DFT results

Formula & Symmetry & Functional & Remark & Result & lab value \\
\hline
Nd$_{3}$Ni$_{2}$B$_{2}$N$_{3}$ & I4/mmm, No. 139 & DFT-PBE & - & cell volume per atom 13.5 Å^3/atom & - \\
FeBrF & Cmmm, No. 65 & r2SCAN+rVV10 & - & density 4.98 g/cm³; formation energy ΔE$_{cp}$ relative to the most competing phases 83 meV per atom; cohesive energy (E$_{coh}$) 3.89 eV atom⁻¹ & - \\
actinium magnesium oxide (Ac$_{2}$MgO$_{4}$) & I4/mmm, No. 139 & r2SCAN+U+rVV10 & - & magnetization M 0.00 μB/atom & - \\
lithium titanium oxide (Li$_{4}$Ti$_{3}$O$_{7}$) & P1, No. 1 & r2SCAN+U & - & calculated minimum direct energy gap 1.06 eV & - \\
zinc metaborate & R-3, No. 148 & DFT-r2SCAN & - & cell volume per atom 8.4 Å^3/atom & - \\
intermetallic VCo$_{2}$ & Pnma, No. 62 & DFT-PBEsol & - & E$_{form}$ -0.19 eV atom⁻¹ & - \\
barium yttrium hydride (BaY$_{3}$H$_{5}$) & P4/nmm, No. 129 & DFT-r2SCAN & - & E$_{form}$ -0.62 eV atom⁻¹ & - \\
MnC3Se & P-3m1, No. 164 & r2SCAN+rVV10 & - & cell volume per atom 15.7 Å^3/atom & - \\
CoBe4C & Cmcm & DFT-PBE & - & E$_{form}$ -0.21 eV atom⁻¹ & - \\
Zn4MnN4F & I-4 & DFT-HSE06 & - & calculated band gap 1.91 eV & - \\
1T-Gd$_{2}$CBr$_{2}$ & - & PBE+D3 & the magnetic order is undecided & magnetization M 2.80 μB/atom & - \\
K2WS4 & Pnma & HSEsol & - & cell volume per atom 27.7 Å^3/atom & - \\
2H epsilon-gallium selenide & - & r2SCAN+rVV10 & - & E$_{form}$ -0.68 eV atom⁻¹ & formation enthalpy -159 kJ/mol (298 K) \\
LiAgTe$_{2}$F$_{10}$ & C2/c, No. 15 & r2SCAN+D4 & - & cell volume per atom 14.0 Å^3/atom & - \\
neodymium palladium silver arsenide (NdPdAg$_{4}$As$_{2}$) & P2$_{1}$/m, No. 11 & DFT-r2SCAN & - & cell volume per atom 19.2 Å^3/atom & - \\
silver gallium telluride (AgGa$_{5}$Te$_{8}$) & P-42m, No. 111 & r2SCAN+rVV10 & - & magnetization M 0.00 μB/atom & - \\